With DFT-PBEsol, we obtain for Ca3IrC4 (C2/m) a lowest optical phonon at the zone centre (negative if imaginary) of 103.5 cm⁻¹.
With PET-MAD-S 1.6 (machine-learned potential), we obtain for Sc2GeS (R-3m) a shear modulus (Hill average) of 48.91 GPa, a Young's modulus (Hill average) of 122.0 GPa, an elastic constant C11 of 135.1 GPa, an elastic constant C12 of 37.44 GPa, an elastic constant C13 of 62.93 GPa and an elastic constant C33 of 127.6 GPa.
With DFT-r2SCAN, we obtain for Ru2AlSi (Fm-3m) a lattice constant a of 5.869 Å, a density of 8.451 g/cm³ and a mean distance to the nearest neighbour of 2.541 Å.
With optB88-vdW, we obtain for NbMoN (P31m) a volume of 13 Å³/atom.
Calculations on TiMoAgAl (Pmmm) with DFT-r2SCAN yield a volume of 16 Å³/atom.
With DFT-r2SCAN, we obtain for RuCuAl4 (P3m1) a density of states within about 0.2 eV of the Fermi level of 0.527 states/eV per atom, a Drude plasma energy (mean over directions) of 6.383 eV, a Drude plasma energy (in the basal plane) of 6.769 eV, a Drude plasma energy (along c) of 5.533 eV, a resistivity times mean free path, ρλ (mean over directions) of 9.754 10⁻¹⁶ Ω m² and a resistivity times mean free path, ρλ (in the basal plane) of 8.677 10⁻¹⁶ Ω m².
With DFT-r2SCAN, we obtain for Si3Ge2Sn (I-4m2) (-1.2% uniaxial strain along [001]) a lattice constant a of 4.032 Å, a lattice constant c of 16.94 Å, a density of 4.198 g/cm³, a mean distance to the nearest neighbour of 2.433 Å, a shortest distance from Sn to its first shell of neighbours of 2.582 Å and a longest distance from Sn to its first shell of neighbours of 2.582 Å.
With DFT-r2SCAN, we obtain for BaSr2CaO4 (Cmmm) a static permittivity of 21.
Calculations on Cs3FI2 (P-3m1) (same cell size and shape as Cs3FBr2) with DFT-HSE06 yield a calculated smallest direct gap of 5.160 eV.
Calculations on In4AlN4As (Imm2) with DFT-r2SCAN yield a lowest optical phonon at the zone centre (negative if imaginary) of 59.38 cm⁻¹.
Calculations on CuHf3N4 (Pm-3m) with DFT-r2SCAN yield an electron-phonon coupling constant λ of 0.421 and an electrons' mean free path at 300 K of 6.644 nm.
Calculations on Fe8Ga (I4/mmm) with PET-OMat-S (machine-learned potential) yield an energy of formation of 0.0 eV/atom.
Calculations on tetragonal LaVO4 (external pressure of 4.5 GPa) with DFT-r2SCAN yield a static permittivity of 11.
Calculations on BiNbO4 (I4_1/amd) with DFT-HSE06 yield a volume of 16 Å³/atom. Experimentally, BiNbO4 (P-1) has a volume of 13.55 Å³/atom (diffraction).
Calculations on CuHg2InTe4 (Cm) with MACE-MPA-0 (machine-learned potential) yield a lowest optical phonon at the zone centre (negative if imaginary) of 23.18 cm⁻¹.
Calculations on Zr2NbNi2 (Immm) with PET-OMat-S (machine-learned potential) yield a volume of 17 Å³/atom.
Calculations on BiSI (C2/m) with r2SCAN+D3(BJ) (remark: without LO-TO splitting) yield a top optical phonon of 286 cm-1. In experiments on BiSI (Pnma), the highest zone-centre phonon is 284 cm⁻¹ (film, Raman).
With rigid-ion Morse (force field), we obtain for Sc2SiGeO7 (Cm) a volume of 12 Å³/atom.
Calculations on WPt2Ni (I4/mmm) with DFT-PBEsol yield an elastic constant C13 of 246.6 GPa, an elastic constant C33 of 440.5 GPa, an elastic constant C44 of 169.1 GPa, a Drude plasma energy (mean over directions) of 4.237 eV, a Drude plasma energy (in the basal plane) of 4.655 eV and a Drude plasma energy (along c) of 3.244 eV.
Calculations on Na2AcYTe2S2 (P2/m) with DFT-PBEsol (remark: doubtful: the cell and its end members may not have kept one structure) yield an energy of mixing from Na2AcYS4 and Na2AcYTe4 in the P2/m structure of 74.31 meV/atom.
With DFT-PBEsol, we obtain for Ac4N2O2BrCl (Cm) a mean electronic relative permittivity of 5.149 and a long-wavelength refractive index (mean over directions) of 2.269.
With DFT-r2SCAN, we obtain for InGa5P4As2 (P1) a density of 4.656 g/cm³, a mean distance to the nearest neighbour of 2.389 Å, a lattice constant a of 6.850 Å, a lattice constant b of 6.854 Å, a lattice constant c of 6.855 Å and a mean distance from the P site to its 4 nearest neighbours of 2.403 Å.
With DFT-r2SCAN, we obtain for CsGaPH (P3m1) (remark: without LO-TO splitting) a top optical phonon of 1675 cm-1.
With DFT-PBEsol, we obtain for ordered K0.5Na1.5Te (P-4m2) (remark: without LO-TO splitting) a top optical phonon of 183 cm-1.